Computed values

According to PBE, GaAlO3 in P63/mmc, no. 194 has a computed VBM–CBM gap of 2.63 eV. As measured, GaAlO3 (alloy, R-3c) has a band gap of 6.45 eV (film, XPS energy-loss onset).
At the PBE+D3(BJ) level, the (110) face of stishovite (SiO2) in P42/mnm, no. 136 (slab thickness = 14.8 Å) shows an electron affinity χ of 4.27 eV. In the lab, SiO2 (amorphous) shows an electron affinity of 0.9 eV (300 K, approximate).
At the vdW-DF level, the Li3As (110) surface in Fm-3m, no. 225 (slab thickness = 6.5 Å) shows an electron affinity χ of 3.25 eV.
According to PBEsol, In3GaO6 in R3, no. 146 has an ε(0) of 13.8.
At the r2SCAN level, NiLa2S4 in I4/mmm, no. 139 shows a net spin moment of 0.15 μB/atom.
At the PBEsol+D3 level, the neutral S self-interstitial (S(i)) in Al2SeS in R3m, no. 160 (28 atoms/cell) shows a computed largest energy gap near the Fermi level of 1.287 eV and a computed energy gap between occupied and unoccupied states of 1.287 eV.
At the PBE+D3(BJ) level, an isolated sheet of As2O3 in Fdd2, no. 43 (layer count 3) shows an energy of cleavage of 0.22 J m-2.
At the MACE-MPA-0 (machine-learned potential) level, the (110) surface of Ti2TaAl3 in Pmmm (4.6 Å film) shows an E_surf of 1.65 J m-2.
According to LDA, Cl substituting for S (site 4 of 4) in W3ReS8 in Pmm2 (12.5% Cl) has an electronic DOS in a window of about ±0.4 eV centered on the Fermi energy of 0.190 states/eV per atom.
According to PBEsol, Al4NiIr2Ru in Pmmm, no. 47 has a formation energy of -0.83 eV per atom.
According to MACE-MPA-0 (machine-learned potential), PdNi in P-3m1, no. 164 has a formation energy of 0.07 eV per atom.
At the vdW-DF-cx level, a neutral Te-on-Se antisite (site 2 of 3) in Mo4SSe3Te4 in P3m1 (48-atom cell, from the pure elements) (remark: doubtful: it includes the strain energy of another functional's geometry) shows a formation energy of 0.61 eV.
At the PBE level, the ZnHgTe2 (11-20) surface in R3m, no. 160 (slab thickness = 4.4 Å) shows an ionization energy of 5.09 eV.
At the rev-vdW-DF2 level, the (10-10) surface of WN in P63mc (10.1 Å film) shows an electron work function of 5.16 eV. Measurements on WN (phase not stated) find a work function of 5 eV.
According to LDA, neutral interstitial H (H(i)) in beta′-MoO3 (32-atom cell, Mo-rich growth conditions) (remark: doubtful: it includes the strain energy of another functional's geometry) has a formation energy of -1.40 eV.
According to PBEsol, TiNbRu4Al2 in R-3m has a bulk modulus B_0 of 238 GPa.
At the PBEsol level, the AlGaN2 (010) surface in Cm, no. 8 (slab thickness = 6.3 Å) shows an E_surf of 2.12 J m-2.
According to PBEsol, a neutral Ag vacancy (V(Ag)) in laffittite (HgAgAsS3) (36 atoms/cell) has a net magnetic moment of the simulation cell (spin only) of 0.965 Bohr magnetons and a maximum local spin moment of 0.166 Bohr magnetons.
At the PET-OMat-S (machine-learned potential) level, ZnMg3Cd4Se3Te5 in Pm, no. 6 shows a volume per atom of 32.1 Å³/atom.
According to PET-OMAD-S (machine-learned potential), Pb2SSe in Pmn21, no. 31 (remark: doubtful) has a formation energy of -0.53 eV per atom.
At the PBE level, In2WO6 in P42/mnm shows a volume per atom of 12.7 Å³/atom.
At the PBE level, the neutral O self-interstitial (O(i)) in NbTaK2O6 in P4/mmm, no. 123 (supercell size: 30 atoms, reference: pure elements) (remark: doubtful: it includes the strain energy of another functional's geometry) shows a formation energy of 4.91 eV.
At the PBEsol level, a thin (100)-oriented layer of Ni2LaSi2 (thickness: approx. 8 Å, indexing: ordered cell) (remark: doubtful) shows an electronic DOS in a window of about ±0.2 eV centered on the Fermi energy of 0.708 states/eV per atom.
At the HSE06@PBE level, 2H-SiC shows a computed VBM–CBM gap of 3.24 eV. As measured, SiC (P63mc) has a band gap of 3.2 eV (2H).